r2SCAN+U predicts that orthorhombic CaV$_3$O$_7$ (calcium vanadium oxide) (Pnma) has an atomic volume of 13.0 Å³ per atom. In experiments on it, the volume is 13.00 Å³/atom (225 K, diffraction).
GW (G0W0 from r2SCAN) predicts that trigonal B$_3$S$_4$Br (P3$_1$21) (start: r²SCAN) has a calculated band gap of 5.14 eV.
r²SCAN predicts that trigonal intermetallic Fe$_2$Rh$_3$Zn (P$\bar{3}$m1) has a maximum local magnetic moment of 3.44 Bohr magnetons, a μ$_{0M}$ of 1.32 T, a magnitude of the spin polarisation P at the Fermi energy of 42 % and an energy of the lowest non-ferromagnetic order relative to the ferromagnetic state of 180 meV per magnetic atom.
r²SCAN gives monoclinic RhIrB$_2$ (rhodium iridium boride) (C2/m) a calculated density of 12.78 g/cm³, an E$_{compound}$ − E$_{competing}$ phases of 7 meV/atom, a cohesive energy of 6.55 eV per atom and an electronic density of states at the Fermi level N(E$_F$) of 0.13 per eV per atom.
r²SCAN gives Pd5AuSn2 (Pbam) a formation energy of -0.43 eV per atom.
r²SCAN gives rhombohedral Ba$_4$Sc$_3$TcO$_{12}$ (barium scandium technetium oxide) (R$\bar{3}$m) an atomic volume of 14.1 Å³ per atom.
GGA-PBEsol gives orthorhombic KPtP (potassium platinum phosphide) (Pnma) an atomic volume of 22.1 Å³ per atom.
B3LYP gives hexagonal Ca$_{27}$SnC$_{27}$Se$_8$ (P$\bar{6}$m2) (remark: the magnetic order is undecided) a net magnetization of 0.03 μB per atom.